Formula & Space group & System & Theory & Remark & Result & observed \\
\hline
Hg2ZnTe3 & Imm2 & - & DFT (PBE) & - & heat of formation -0.25 eV per atom & - \\
HfOS & P-4m2 & - & HSE06@PBE & - & calculated Eg (direct) 3.126 eV & - \\
LaZn3Si2 & P6/mmm & starting from the P63/m structure & r2SCAN meta-GGA & - & cell volume per atom 18.1 A^3/atom & - \\
Pb6S3SeTe2 & C2/m & +1% (100) biaxial strain, out-of-plane dimension fixed & DFT (PBE) & doubtful & harmonic average of the effective mass of holes over crystal directions 0.155 m_e & - \\
MoO3 (molybdenum trioxide) & - & nanosheet, biaxially strained in plane by -0.75% & GLLB-SC & - & me* 0.59 m_e & - \\
GeSi5C6 & P3m1 & at 4 GPa & PBE+D3(BJ) & - & calculated band-gap energy 1.75 eV & - \\
CsBe2BO3F2 & R32 & - & r2SCAN meta-GGA & - & calculated Eg (direct) 6.692 eV & optical gap = 8.23 eV (UV absorption edge) \\
Cu2FeSiTe4 & Fmm2 & (001) plane strained biaxially by +0.8% & PBE+U & - & largest atomic spin magnetic moment 3.538 Bohr magnetons & - \\
PbSn4S5 & I4/mmm & +2% [001] uniaxial strain, lateral dimensions fixed & DFT (PBEsol) & - & mean NN distance 2.863 Å; minimum first-shell coordination distance d_min of S 2.850 Å; maximum first-shell S–neighbour separation r_max 3.029 Å & - \\
In6PAs5 & Cm & -4.5% (100) biaxial strain, out-of-plane dimension fixed & DFT (PBEsol) & - & E_strained − E_unstrained 49.36 meV atom⁻¹; average in-plane normal stress (+ tensile, − compressive) -7.016 GPa & - \\
RbOs2C6 & Fd-3m & - & MACE-MPA-0 (machine-learned potential) & - & cell volume per atom 17.7 A^3/atom & - \\
w-boron nitride & P6_3mc & - & GFN1-xTB (tight binding) & doubtful & me* 1.34 m_e & - \\
TiNbC2 & R-3m & - & MS2 & - & average DOS within approximately ±0.4 eV of the Fermi level 0.309 states/eV per atom & - \\
Ca3SnI8 & P3m1 & +1% biaxial strain in the (0001) plane & DFT-LDA & - & cell volume per atom 38.2 A^3/atom & - \\
SnSi2O6 & C2 & (100) plane strained biaxially by +2.4% & revPBE+D3(BJ) & - & harmonic average of the effective mass of holes over crystal directions 3.117 m_e; E_strained − E_unstrained 3.245 meV atom⁻¹; average in-plane normal stress (+ tensile, − compressive) 1.478 GPa & - \\
CoAuCu & P3m1 & - & DFT (PBE) & - & length of lattice vector a 2.738 Å; lattice parameter c 12.93 Å; volumetric mass density 12.64 g/cc; mean NN distance 2.589 Å; minimum first-shell coordination distance d_min of Cu 2.514 Å; maximum first-shell Cu–neighbour separation r_max 2.763 Å & - \\
WMoS2Se2 & Pm & +3% biaxial strain in the (001) plane, other dimensions held & GFN1-xTB (tight binding) & doubtful: it relaxed to a cell whose proportions differ from the given one's by over 8% & me* 0.74 m_e & - \\
TaMo3S6Se2 & Pm & - & DFT-LDA & doubtful: it includes the strain energy of another functional's geometry & heat of formation -1.07 eV per atom & - \\
KNaSbNbO6 & F-43m & (110) plane strained biaxially by -1.5% & HSE06@PBE & - & calculated band-gap energy 4.36 eV & - \\
Mg2HgZnO4 & I4mm & - & MACE-MPA-0 (machine-learned potential) & - & bulk elastic modulus 122 GPa & - \\
CdHgBe2S4 & P3m1 & +1.5% [0001] uniaxial strain, lateral dimensions fixed & PBE+rVV10L & - & E_strained − E_unstrained 2.071 meV atom⁻¹; uniaxial stress σ (positive in tension) 2.394 GPa & - \\
Mo2Sn2S5Se3 & Cm & - & DFT-LDA & - & heat of formation -0.53 eV per atom & - \\
IrCo3Si4 & R3 & - & GFN1-xTB (tight binding) & - & bulk elastic modulus 172 GPa & - \\
Ga7AlAs8 & Cm & +2% biaxial strain in the (100) plane & r2SCAN meta-GGA & - & me* 0.03 m_e & - \\
ordered GaSb0.875As0.125 & F-43m & - & SevenNet-l3i5 (machine-learned potential) & - & cell volume per atom 28.6 A^3/atom & - \\
Ba2TiNbO6 & P4/mmm & - & DFT (PBE) & - & heat of formation -2.97 eV per atom & - \\
LiGaGe & P6_3mc & (0001) plane strained biaxially by -2% & rSCAN & - & cell volume per atom 16.6 A^3/atom & unstrained LiGaGe (P63mc): volume = 17.07 Å³/atom (diffraction) \\
MnFePtPd & Pmmm & - & DFT (PBE) & not the ground state & volumetric mass density 11.85 g/cc; mean NN distance 2.692 Å; length of lattice vector a 3.650 Å; b 3.959 Å; lattice parameter c 3.997 Å; mean distance d_avg of the 12 nearest atoms from the Pd site 2.737 Å & - \\
Na6Cl5Br & Cmmm & -1% biaxial strain in the (010) plane & rev-vdW-DF2 & - & cell volume per atom 22.8 A^3/atom & - \\
Sr2RuNbO6 & P4/mmm & under uniaxial strain of -1% in the [001] direction & DFT (PBE) & - & average DOS within approximately ±0.2 eV of the Fermi level 0.267 states/eV per atom; spin polarization near the Fermi level 9.43 %; largest atomic spin magnetic moment 0.268 Bohr magnetons & - \\
Mn2FeCo & Pmm2 & - & PET-OMat-S (machine-learned potential) & - & bulk elastic modulus 180 GPa & - \\
NbMo2ReS8 & P-6m2 & - & DFT (PBEsol) & - & total magnetic moment per atom 0.03 Bohr magnetons per atom & - \\